BaTaO3 in Pm-3m | PBE | Poisson's ratio (Hill average) 0.277 | longitudinal speed of sound in a polycrystal 5.891 km/s | transverse speed of sound in a polycrystal 3.273 km/s | elastic Debye temperature 449.9 K
Te (tellurium) in Pm-3m | PBE | Poisson's ratio (Hill average) 0.392 | longitudinal speed of sound in a polycrystal 3.196 km/s | transverse speed of sound in a polycrystal 1.345 km/s | elastic Debye temperature 141.5 K [experiment: Te (P3121): longitudinal speed of sound 2610 m/s; Te (P3221): transverse speed of sound 1.41 km/s (polycrystal, 98% dense, ultrasonic pulse-echo); Te (hexagonal, P3121): Poisson's ratio 0.33; Te (trigonal, P3121): Debye temperature 153 K]
Fe (elemental iron) in Fm-3m | PBE (remark: doubtful) | Poisson's ratio (Hill average) 0.249 | longitudinal speed of sound in a polycrystal 7.565 km/s | transverse speed of sound in a polycrystal 4.370 km/s | elastic Debye temperature 662.9 K [experiment: Fe (Im-3m): longitudinal speed of sound 5.95 km/s (polycrystal, 295 K), transverse speed of sound 3.24 km/s (polycrystal, 295 K), Debye temperature 453 K (calorimetric, fitted to heat capacity curve); Fe (α, Im-3m): Poisson's ratio 0.29 (298 K)]
Ta (elemental tantalum) in Im-3m | optB88-vdW | Poisson's ratio (Hill average) 0.350 | longitudinal speed of sound in a polycrystal 4.133 km/s | transverse speed of sound in a polycrystal 1.987 km/s | elastic Debye temperature 253.2 K [experiment: Poisson's ratio 0.34 (polycrystal, annealed, commercial purity), longitudinal speed of sound 4.15 km/s (ultrasonic), transverse speed of sound 2.03 km/s, Debye temperature 240 K (compiled low-temperature limit)]
perovskite rubidium trifluoromanganate | PBEsol (remark: not the ground state) | Poisson's ratio (Hill average) 0.300 | longitudinal speed of sound in a polycrystal 5.613 km/s | transverse speed of sound in a polycrystal 3.001 km/s | elastic Debye temperature 405.8 K [experiment: Poisson's ratio 0.284 (perovskite, 300 K, Hill average of measured single-crystal constants, ultrasonic pulse), longitudinal speed of sound 5.115 km/s (perovskite, 300 K, Hill average of measured single-crystal constants, ultrasonic pulse), transverse speed of sound 2.811 km/s (perovskite, 300 K, Hill average of measured single-crystal constants, ultrasonic pulse), Debye temperature 376.6 K (perovskite (cubic), 295 K, from elastic constants, from room-temperature elastic constants, Hill average)]
AlGaP2 in P-4m2 | PBEsol (remark: doubtful) | Poisson's ratio (Hill average) 0.260 | longitudinal speed of sound in a polycrystal 6.828 km/s
InW3 in Fm-3m | PBE | Poisson's ratio (Hill average) 0.399
TiRuRhAl in P4mm | PBEsol | Poisson's ratio (Hill average) 0.289 | longitudinal speed of sound in a polycrystal 6.585 km/s | transverse speed of sound in a polycrystal 3.586 km/s | elastic Debye temperature 497.2 K
rock-salt SnAs in Fm-3m | r2SCAN | Poisson's ratio (Hill average) 0.285 | longitudinal speed of sound in a polycrystal 4.231 km/s | transverse speed of sound in a polycrystal 2.320 km/s | elastic Debye temperature 267.7 K [experiment: Debye temperature 235 K (calorimetric)]
KLaTi2O6 in Fm-3m | WC | Poisson's ratio (Hill average) 0.251 | longitudinal speed of sound in a polycrystal 8.223 km/s | transverse speed of sound in a polycrystal 4.740 km/s | elastic Debye temperature 689.5 K
Co5ZnO8 in F-43m | MACE-MPA-0 (machine-learned potential) | Poisson's ratio (Hill average) 0.328 | longitudinal speed of sound in a polycrystal 6.347 km/s | transverse speed of sound in a polycrystal 3.209 km/s | elastic Debye temperature 496.9 K
cubic aluminum monophosphide | PET-MAD-S 1.6 (machine-learned potential) | Poisson's ratio (Hill average) 0.251 | longitudinal speed of sound in a polycrystal 7.817 km/s | transverse speed of sound in a polycrystal 4.507 km/s | elastic Debye temperature 544.1 K [experiment: Debye temperature 687 K (300 K)]
delta-titanium(III) nitride | LDA | Poisson's ratio (Hill average) 0.224 | longitudinal speed of sound in a polycrystal 10.39 km/s | transverse speed of sound in a polycrystal 6.197 km/s | elastic Debye temperature 979.1 K [experiment: Poisson's ratio 0.19 (cubic), longitudinal speed of sound 9.4 km/s (Brillouin scattering), transverse speed of sound 5.72 km/s (Brillouin scattering), Debye temperature 636 K (B1, calorimetric, computed per mole of metal atoms only, low-temperature specific heat)]
Ga3Te4 in Fd-3m | PBE | Poisson's ratio (Hill average) 0.378
α-elemental tin | WC | Poisson's ratio (Hill average) 0.285 | longitudinal speed of sound in a polycrystal 3.574 km/s | transverse speed of sound in a polycrystal 1.960 km/s | elastic Debye temperature 198.1 K [experiment: Debye temperature 210 K (gray); Sn (I41/amd): Poisson's ratio 0.33 (293 K, annealed), longitudinal speed of sound 3.3 km/s (isotropic); Sn (β-Sn (white), I41/amd): transverse speed of sound 1650 m/s, or 1.65 km/s (293 K)]
bcc strontium | r2SCAN | Poisson's ratio (Hill average) 0.356 [experiment: Sr (Fm-3m): Poisson's ratio 0.284]
B2 rhodium aluminide | r2SCAN | Poisson's ratio (Hill average) 0.280 | longitudinal speed of sound in a polycrystal 6.659 km/s | transverse speed of sound in a polycrystal 3.682 km/s | elastic Debye temperature 516.8 K
IrCo2Ag in Pmmm | PBEsol | Poisson's ratio (Hill average) 0.277 | longitudinal speed of sound in a polycrystal 4.829 km/s | transverse speed of sound in a polycrystal 2.682 km/s | elastic Debye temperature 377.4 K
PI3 in R-3 | PBE+D3(BJ) (remark: doubtful) | Poisson's ratio (Hill average) 0.099
BaSrZr2O6 in Fm-3m | rigid-ion Morse (force field) | Poisson's ratio (Hill average) 0.261 | longitudinal speed of sound in a polycrystal 7.448 km/s | transverse speed of sound in a polycrystal 4.234 km/s | elastic Debye temperature 573.6 K
fcc Ca in Fm-3m | LDA | Poisson's ratio (Hill average) 0.311 | longitudinal speed of sound in a polycrystal 4.527 km/s | transverse speed of sound in a polycrystal 2.369 km/s | elastic Debye temperature 235.4 K [experiment: Poisson's ratio 0.31 (348 K), longitudinal speed of sound 4180 m/s (fcc (A1), 348 K), transverse speed of sound 2210 m/s (α (Cu type, fcc)), Debye temperature 230 K (fcc)]